Simulation summary

We ran PBEsol on ScY2N3 [Immm] (remark: without LO-TO splitting) and found that its highest-frequency Γ mode without LO–TO splitting is 528 cm-1.
When Nb2CrMn [Fm-3m] (ε_[001] = +1%, uniaxial) is calculated with PET-OMat-S (machine-learned potential) (remark: without LO-TO splitting), the highest-frequency Γ mode without LO–TO splitting is 252 cm-1.
We ran PET-OMat-S (machine-learned potential) on BaTl2Te4 [Cccm] (remark: without LO-TO splitting) and found that its highest-frequency Γ mode without LO–TO splitting is 139 cm-1.
When BeMg2O3 [Imm2] is calculated with PBEsol (remark: without LO-TO splitting), the highest-frequency Γ mode without LO–TO splitting is 721 cm-1.
When Ga3AlN4 [I-42m] (-1.5% uniaxial strain along [001]) is calculated with r2SCAN (remark: without LO-TO splitting), the highest-frequency Γ mode without LO–TO splitting is 720 cm-1.
When Ba2Cu2CoO2S2 [I4/mmm] (at 12 GPa) is calculated with PET-OMat-S (machine-learned potential) (remark: doubtful: it relaxed to a cell whose proportions differ from the given one's by over 8%; without LO-TO splitting), the highest-frequency Γ mode without LO–TO splitting is 514 cm-1.
When NaLiAl2Se4 [I-4] is calculated with PET-OMAD-S+D3(BJ) (machine-learned potential) (remark: doubtful: it relaxed to a cell whose proportions differ from the given one's by over 8%; without LO-TO splitting), the highest-frequency Γ mode without LO–TO splitting is 388 cm-1.
When KLaSnF6 [P3] is calculated with PET-MAD-S 1.6 (machine-learned potential) (remark: without LO-TO splitting), the highest-frequency Γ mode without LO–TO splitting is 391 cm-1.
We ran PBEsol on Sr2Li2HfSe5 [C2/m] (-1% isotropic strain within the (001) plane) (remark: without LO-TO splitting) and found that its highest-frequency Γ mode without LO–TO splitting is 428 cm-1.
We ran r2SCAN on chalcopyrite-type CuPN2 (under uniaxial strain of -3.6% in the [001] direction, other dimensions fixed) (remark: without LO-TO splitting) and found that its highest-frequency Γ mode without LO–TO splitting is 1059 cm-1.
We ran r2SCAN on SrCaLa4In2N2 [I4/mmm] (ε_[110] = +1.2%, uniaxial) (remark: without LO-TO splitting) and found that its highest-frequency Γ mode without LO–TO splitting is 379 cm-1.
When YRh3B2 [P6/mmm] is calculated with r2SCAN (remark: without LO-TO splitting), the highest-frequency Γ mode without LO–TO splitting is 587 cm-1.
When CdPbSe2 [Pmc21] is calculated with HSE06 (remark: without LO-TO splitting), the highest-frequency Γ mode without LO–TO splitting is 189 cm-1.
When La3SnO [Pm-3m] is calculated with r2SCAN (remark: without LO-TO splitting), the highest-frequency Γ mode without LO–TO splitting is 346 cm-1.
We ran PBEsol on MgTa2O6 [P42/mnm] (+3% isotropic strain within the (001) plane) (remark: without LO-TO splitting) and found that its highest-frequency Γ mode without LO–TO splitting is 833 cm-1.
We ran PBEsol on Y2CuTe [R3m] (remark: without LO-TO splitting) and found that its highest-frequency Γ mode without LO–TO splitting is 168 cm-1.
When Ti4Ni3 [P6/mmm] is calculated with PBEsol (remark: without LO-TO splitting), the highest-frequency Γ mode without LO–TO splitting is 371 cm-1.
We ran r2SCAN on Ba3Ti2O6 [I4/mmm] (remark: without LO-TO splitting) and found that its highest-frequency Γ mode without LO–TO splitting is 573 cm-1.
We ran HSEsol on LaScPt2Zn [I-4m2] (+1.5% isotropic strain within the (001) plane) (remark: without LO-TO splitting) and found that its highest-frequency Γ mode without LO–TO splitting is 244 cm-1.
When monoclinic wolframite-type CuWO4 [P2/c] (+1% biaxial strain in the (010) plane) is calculated with PBEsol (remark: not the ground state; without LO-TO splitting), the highest-frequency Γ mode without LO–TO splitting is 870 cm-1. As measured, unstrained CuWO4 (P-1) has a highest zone-centre phonon of 905.9 cm⁻¹ (single crystal, Raman scattering).
When In6P2As3Sb [Pmm2] is calculated with r2SCAN (remark: without LO-TO splitting), the highest-frequency Γ mode without LO–TO splitting is 321 cm-1.
When BeZn4SeTe4 [R3m] is calculated with r2SCAN (remark: without LO-TO splitting), the highest-frequency Γ mode without LO–TO splitting is 468 cm-1.
When Y3FeZn2 [P4/mmm] is calculated with PBEsol (remark: without LO-TO splitting), the highest-frequency Γ mode without LO–TO splitting is 175 cm-1.
When In2Al5Sb7 [R3m] is calculated with PBEsol (remark: without LO-TO splitting), the highest-frequency Γ mode without LO–TO splitting is 321 cm-1.